{"compound": "Sc3GaN4", "space_group": "Pmn2_1", "method": "r²SCAN", "computed energy gap [eV]": 0.51}
{"compound": "Cs8TeSe3", "space_group": "I4/mmm", "method": "r²SCAN", "compression modulus [GPa]": 13}
{"compound": "VAs", "space_group": "P6_3/mmc", "method": "r2SCAN+rVV10", "density ρ [g/cm³]": 6.47, "cohesion energy [eV per atom]": 4.67, "total DOS at the Fermi energy [per eV per atom]": 0.304, "measured": "VAs (Pnma): density 6.28 g/cm³"}
{"compound": "NbOsIr", "space_group": "I4_1/amd", "method": "r²SCAN", "magnetic moment [Bohr magnetons per atom]": 0.00}
{"compound": "Ba3Sm4O9", "space_group": "R3", "method": "r2SCANh", "energy relative to the most stable decomposition products [meV/atom]": 28}
{"compound": "ZrCO4", "space_group": "I4_1/amd", "method": "r2SCAN+rVV10", "magnetic moment [Bohr magnetons per atom]": 0.00}
{"compound": "Ti6CrFe5N2(11-20) surface", "space_group": "R-3m", "method": "r²SCAN", "E_surf [J m⁻²]": 2.51}
{"compound": "Cu2MnSnO4", "space_group": "C2/m", "method": "r2SCAN+U", "G-modulus [GPa]": 38, "Young's modulus [GPa]": 104}
{"compound": "Hf3P4", "space_group": "P4/mmm", "method": "r2SCAN+rVV10", "formation enthalpy [eV per atom]": -1.20}
{"compound": "Ba2La2NbAs5", "space_group": "Pnma", "method": "r²SCAN", "formation enthalpy [eV per atom]": -1.37}
{"compound": "Zn2Ga3Ge5", "space_group": "P2/c", "method": "r²SCAN", "density ρ [g/cm³]": 5.90, "energy relative to the most stable decomposition products [meV/atom]": 53, "cohesion energy [eV per atom]": 3.03, "total DOS at the Fermi energy [per eV per atom]": 0.18}
{"compound": "TiTcO4", "space_group": "C2/m", "method": "r²SCAN", "G-modulus [GPa]": 97, "Young's modulus [GPa]": 253}
{"compound": "Y4As2Se3", "space_group": "C2/m", "method": "r2SCAN+rVV10", "V/N [Å³ per atom]": 26.9}
{"compound": "Pt2O2(SeO3)", "space_group": "Ibam", "method": "r2SCAN+rVV10", "computed energy gap [eV]": 0.17}
{"compound": "AlTiSe3", "space_group": "C2/m", "method": "r2SCAN+rVV10", "remark": "the magnetic order is undecided", "magnetic moment [Bohr magnetons per atom]": 0.20}
{"compound": "Ag4TaSb3O12", "space_group": "R3m", "method": "r²SCAN", "G-modulus [GPa]": 73, "Young's modulus [GPa]": 189}
{"compound": "V4Si", "space_group": "P-4m2", "method": "r²SCAN", "V/N [Å³ per atom]": 12.9}
{"compound": "Au3AlO4", "space_group": "Cmmm", "method": "HSE06", "computed energy gap [eV]": 0.91}
{"compound": "TiTa2AgZnSn2Ge", "space_group": "P4", "method": "r²SCAN", "density ρ [g/cm³]": 9.83, "energy relative to the most stable decomposition products [meV/atom]": 128, "cohesion energy [eV per atom]": 4.55, "total DOS at the Fermi energy [per eV per atom]": 0.42}
{"compound": "K3MnGa2O6(OH)4", "space_group": "P1", "method": "HSE06", "computed energy gap [eV]": 2.01}
{"compound": "CsMoO3F", "space_group": "P-421m", "system": "(201) surface", "method": "PBEsol", "E_vac − E_VBM [eV]": 6.94}
{"compound": "ZnMoO4", "space_group": "P2/c", "method": "r²SCAN", "V/N [Å³ per atom]": 10.9, "measured": "ZnMoO4 (P-1): volume 14.27 Å³/atom (diffraction)"}
{"compound": "P2O2Te", "space_group": "P1", "method": "r2SCAN+rVV10", "formation enthalpy [eV per atom]": -1.14}
{"compound": "InSn3Sb", "space_group": "C2/m", "method": "r²SCAN", "magnetic moment [Bohr magnetons per atom]": 0.00}
{"compound": "MgGeO2(OH)2", "space_group": "P2_1", "method": "r2SCAN+rVV10", "density ρ [g/cm³]": 4.36, "energy relative to the most stable decomposition products [meV/atom]": 18, "cohesion energy [eV per atom]": 4.64}
{"compound": "Ba6Hf4ReTcO18", "space_group": "P2/m", "method": "r²SCAN", "V/N [Å³ per atom]": 14.1}
{"compound": "Fe2O3", "space_group": "Cmc21", "method": "HSE06", "maximum local magnetic moment [μB]": 3.66, "spontaneous magnetization [T]": 0.00, "energy of the lowest non-ferromagnetic order relative to the ferromagnetic state [meV per magnetic atom]": -332, "measured": "Fe2O3 (α, R-3c): ordered moment 4.9 μB (for Fe, 4.2 K); Fe2O3 (γ (maghemite)): saturation magnetisation 0.503 T (bulk)"}
{"compound": "LaCoC", "space_group": "P4_2/mmc", "method": "PBEsol", "G-modulus [GPa]": 41, "Young's modulus [GPa]": 112}
{"compound": "Li3MnO4", "space_group": "Pmn21", "method": "HSE06", "magnetic moment [Bohr magnetons per atom]": 0.00}
{"compound": "SrCrF6", "space_group": "C2/m", "method": "r2SCAN+U", "remark": "the magnetic order is undecided", "maximum local magnetic moment [μB]": 1.62, "spontaneous magnetization [T]": 0.23, "energy of the lowest non-ferromagnetic order relative to the ferromagnetic state [meV per magnetic atom]": 1}
{"compound": "FeCoAl2", "space_group": "P4/mmm", "method": "PBEsol", "magnetic moment [Bohr magnetons per atom]": 0.13}
{"compound": "NaSrAuHgAs2", "space_group": "Pmma", "system": "start: HSE06", "method": "G0W0 from HSE06 with spin-orbit coupling", "G₀W₀ margin of the topological class [eV]": 0.51, "E_inv (G0W0, negative for inverted bands) [eV]": -0.51, "lasting inversion energy from one-shot GW [eV]": -0.51}